First-principles data

Within GGA-PBE, lutetium scandium phosphide (LuScP<sub>2</sub>) [P4/mmm, no. 123] is found to have a V/N of 20 A^3/atom.
ordered Al<sub>0.25</sub>Ga<sub>0.75</sub>N [P-43m, no. 215] was studied in GGA-PBEsol, where its V/N equals 11 A^3/atom.
Within MACE-MPA-0 (machine-learned potential), FeB-type hafnium monosilicide [Pnma, no. 62] is found to have a V/N of 17 A^3/atom. In experiments on HfSi (Pnma), the volume is 16.97 Å³/atom (diffraction).
yttrium oxychloride (YOCl) [P4/nmm, no. 129] was studied in MACE-MPA-0 (machine-learned potential), where its V/N equals 17 A^3/atom. Experiment gives it a volume of 16.75 Å³/atom (diffraction).
α-titanium [P6<sub>3</sub>/mmc, no. 194] was studied in MEAM (force field), where its V/N equals 18 A^3/atom. Experimentally, it has a volume of 17.66 Å³/atom (diffraction).
Within r²SCAN, ordered Zr<sub>0.5</sub>Ti<sub>0.5</sub>O<sub>2</sub> [P2<sub>1</sub>/m, no. 11] is found to have a V/N of 19 A^3/atom.
orthorhombic calcium chloride [Pnnm, no. 58] was studied in MACE-MPA-0+D3(BJ) (machine-learned potential), where its V/N equals 27 A^3/atom. Experimentally, it has a volume of 28.09 Å³/atom (diffraction).
cobalt hafnium zirconium silicide (Co<sub>4</sub>HfZrSi<sub>4</sub>) [C2/m, no. 12] was studied in r²SCAN, where its V/N equals 13 A^3/atom.
Within LDA, the Ag-Au-Bi compound Ag<sub>3</sub>Au<sub>2</sub>Bi [R32, no. 155] is found to have a V/N of 18 A^3/atom.
ordered Cd<sub>0.5</sub>Hg<sub>0.5</sub>Se [P3m1, no. 156] was studied in PET-OMat-S (machine-learned potential), where its V/N equals 30 A^3/atom.
CuNiZn2Al8 [P422] was studied in GGA-PBEsol, where its V/N equals 15 A^3/atom.
InBN2 [P3m1] was studied in GGA-PBE, where its V/N equals 11 A^3/atom.